Simulation summary

Ni3Fe5 in Cmm2, at 12 GPa
functional: PBEsol
spin polarisation in the vicinity of the Fermi level: 2.89 %
largest local spin magnetic moment μ_spin: 2.365 μB

SnGeSe2 in R-3m, no. 166, under biaxial strain of +3% in the (11-20) plane, other dimensions fixed
functional: PBE
mean nearest-neighbour (NN) spacing: 2.937 Å
minimum first-shell distance around Ge: 2.901 Å
largest Ge–ligand distance in the first coordination shell: 2.948 Å

SnSi3C4 in P3m1
functional: HSE06@PBE
calculated energy band gap: 1.95 eV

AlBN2 in Amm2, no. 38
functional: r2SCAN0
calculated minimum direct band gap: 5.430 eV

Mg5Se4Te in I-4m2, no. 119
functional: LDA
formation energy from the elements: -1.17 eV per atom

ZrSe2 in P-3m1, no. 164
functional: PBE+D3(BJ)
lowest ω_opt(Γ) (< 0 if imaginary): 111.9 cm⁻¹

TaPtS4 in C2/m, no. 12, using the TaPtSe4 cell parameters
functional: rev-vdW-DF2
D(E) averaged from about 0.2 eV below to about 0.2 eV above E_F: 0.530 states/eV per atom

InGaCdO4 in R3m, no. 160
functional: r2SCAN+rVV10
calculated minimum direct band gap: 0.988 eV

Ti2NbW3Al10 in P4mm, no. 99, ε_biax = -1.5% in the (110) plane
functional: LDA
volume: 14.6 Å^3/atom

TeO3 in R-3c, no. 167, ε_biax = -3% in the (0001) plane
functional: PBEsol
volume: 11.2 Å^3/atom
experiment: unstrained TeO3 (R-3c): volume 11.27 Å³/atom (diffraction)

MnVO4 in Cmcm, +1.5% uniaxial strain along [100]
functional: MACE-MPA-0 (machine-learned potential)
remark: doubtful: it relaxed to a cell whose proportions differ from the given one's by over 8%
strain-induced change in total energy: 1.186 meV/atom
uniaxial tensile stress (negative in compression): 2.010 GPa

bcc W
functional: PBEsol
volume: 15.7 Å^3/atom
experiment: volume 15.85 Å³/atom (298 K, diffraction)